Calculations on Sn₂Ir₂Mg [P-3m1] with HSE12s yield a calculated energy band gap of 0.00 eV.
With SevenNet-l3i5 (machine-learned potential), we obtain for NbZr₂Ge₂ [P4/mbm] (remark: without LO-TO splitting) a maximum zone-center phonon frequency (no LO-TO splitting) of 262 cm-1.
With evGW0@PBEsol, we obtain for Hf2RuPdAs2 [I-42d] a calculated energy band gap of 0.48 eV.
Calculations on AlMn [P4/mmm] (uniaxial [001] strain of -1.5%) with DFT (PBEsol) yield a total magnetic moment per atom of 1.14 μB/atom.
With rigid-ion Morse (force field), we obtain for SnZn₂SiO₆ [R3] (remark: without LO-TO splitting) a maximum zone-center phonon frequency (no LO-TO splitting) of 860 cm-1.
With r2SCAN meta-GGA, we obtain for SnSrSb₂O₈ [C2/m] (remark: doubtful) a directionally averaged hole effective mass (harmonic mean) of 2.644 m_0.
Calculations on double perovskite Ba2MnWO6 [Fm-3m] with DFT (PBEsol) (remark: not the ground state) yield an a-axis lattice constant of 8.150 Å, a density of 7.477 g/cm3 and a mean NN distance of 2.144 Å. Measurements on it find a = 8.187 Å (cubic double perovskite, 2 K, neutron powder diffraction).
Calculations on Al₂CuAgSe₄ [Pmm2] with WC (remark: doubtful: it includes the strain energy of another functional's geometry) yield an energy difference ΔE with respect to the I-42m ordered configuration of -0.685 meV atom⁻¹.
Calculations on YNaK₂Cl₆ [R-3] (ε_biax = +1.5% in the (0001) plane) with DFT (PBEsol) yield a mean atomic volume of 28.6 A^3/atom.
With WC, we obtain for CsAsH₄ [C2] (remark: doubtful: it includes the strain energy of another functional's geometry) a formation energy per atom of 0.02 eV per atom.
Calculations on Au₂ScYSi₂ [P3m1] (external pressure of 8 GPa) with mBEEF yield a near-Fermi-level density of states (DOS, window half-width ≈ 0.2 eV) of 0.461 states/eV per atom.
Calculations on RuFeCa₃O₈ [R3m] with DFT (PBEsol) yield a near-Fermi-level density of states (DOS, window half-width ≈ 0.4 eV) of 0.567 states/eV per atom, a spin polarization near EF of 34.10 % and a highest spin magnetic moment among all atomic sites of 2.391 μB.